xenotime-type ScAsO₄ | DFT (PBEsol) | density 4.385 g/cm³ | mean distance to the nearest neighbour 1.779 Å | lattice constant a 6.739 Å | lattice constant c 6.132 Å | mean distance from the As site to its 4 nearest neighbours 1.706 Å; vs experiment: a = 6.72, c = 6.112 Å (zircon type)
cubic sodium manganese hydride (NaMnH₃) (Pm3̄m), -0.75% (111) biaxial strain | DFT (PBE) (remark: not the ground state) | calculated band gap 0.3 eV
rhombohedral Pt-Fe compound PtFe (R3̄m), -2% (0001) biaxial strain | r2SCAN meta-GGA (remark: not the ground state) | net magnetic moment 0.0 μB/atom; vs experiment: unstrained PtFe (P4/mmm): net moment 1.7 μB/atom
monoclinic silver zinc gallium oxide (AgZn₂GaO₄) (P2/m), pressurized to 6 GPa | PET-OMat-S (machine-learned potential) | volume 11 Å³/atom
monoclinic magnesium manganese oxide (MgMnO₂) (C2/m) | DFT (PBEsol) (remark: doubtful) | mean electron effective mass 1.62 m_e
rhombohedral Al₂CS (R3m), -1% uniaxial strain parallel to [11̄00] | r2SCAN meta-GGA | calculated smallest direct gap 2.129 eV
monoclinic Ag₆GeWS₈ (Pm) | DFT (PBEsol) | mean electron effective mass 0.91 m_e
LaBiAl2O6 (I-42m) | r2SCAN+D3(BJ) | volume 11 Å³/atom
hexagonal ordered NbSe₁.₅Te₀.₅ (P6̄m2), P3m1-type order, 15% pairs of dissimilar atoms | PBE+D3(BJ) (remark: doubtful) | density of states within about 0.4 eV of the Fermi level 0.737 states/eV per atom
Na2Mn2PAs (P4mm), spins alternating (100) planes | DFT (PBEsol) | largest spin moment on one atom 3.123 μB | energy relative to the ferromagnetic start -115.8 meV per Mn atom
tetragonal niobium silicide (Nb₅Si₃) (I4/mcm) | DFT (PBEsol) | volume 16 Å³/atom; vs experiment: volume 15.91 Å³/atom (diffraction)
monoclinic iron cobalt nickel boride (FeCo₂NiB₄) (Pm), ε_biax = +2% in the (010) plane, all other strains zero | DFT-LDA (remark: doubtful) | density of states within about 0.2 eV of the Fermi level 0.286 states/eV per atom
orthorhombic tantalum oxide (Ta₂O₅) (Pbam), +2.25% shear, axes [010] and [100] | DFT (PBEsol) | mean distance to the nearest neighbour 1.864 Å | shortest distance from O to its first shell of neighbours 1.818 Å | longest distance from O to its first shell of neighbours 2.046 Å
GeSi2 (P-3m1), +2.4% biaxial strain in the (0001) plane | DFT (PBEsol) | volume 22 Å³/atom
tetragonal V-Pd-Cu-In compound V₃PdCu₃In (P4mm) | PET-MAD-S 1.6 (machine-learned potential) | lowest optical phonon at the zone centre (negative if imaginary) 106.0 cm⁻¹
monoclinic ordered ScTa₀.₅Nb₀.₅O₄ (C2) | LAK (remark: doubtful: it includes the strain energy of another functional's geometry) | formation energy -3.4 eV/atom
orthorhombic strontium tin titanium oxide (Sr₂SnTiO₆) (Pmm2) | LAK (remark: doubtful) | mean electron effective mass 1.17 m_e
tetragonal potassium zinc oxide (K₂Zn₆O₇) (P4₂/mnm), -2.4% (001) biaxial strain | r2SCAN meta-GGA | calculated smallest direct gap 1.457 eV
trigonal SnSi₅C₆ (P3m1), ε_biax = +2.4% in the (0001) plane, all other strains zero | GLLB-SC | calculated band gap 2.2 eV
K2PbCuCl6 (Fm-3m), at 1.5 GPa | DFT (PBE) | calculated band gap 0.0 eV
trigonal gallium indium phosphide (Ga₂InP₃) (P3m1) | optB88-vdW | calculated smallest direct gap 0.843 eV
orthorhombic Er-Fe-Co-Sn compound Er₂Fe₂CoSn₅ (Ibam) | DFT (PBE) | lattice constant a 10.16 Å | lattice constant b 13.06 Å | lattice constant c 6.133 Å
rhombohedral ordered Sn₁.₅Ge₁.₅N₄ (R3̄m), +1.5% (0001) biaxial strain | DFT (PBEsol) | volume 12 Å³/atom
triclinic ordered YGaAl₀.₅In₀.₅N₃ (P1), P1-type order, 71% pairs of dissimilar atoms | HSE06+D3(BJ)-ATM | calculated band gap 3.2 eV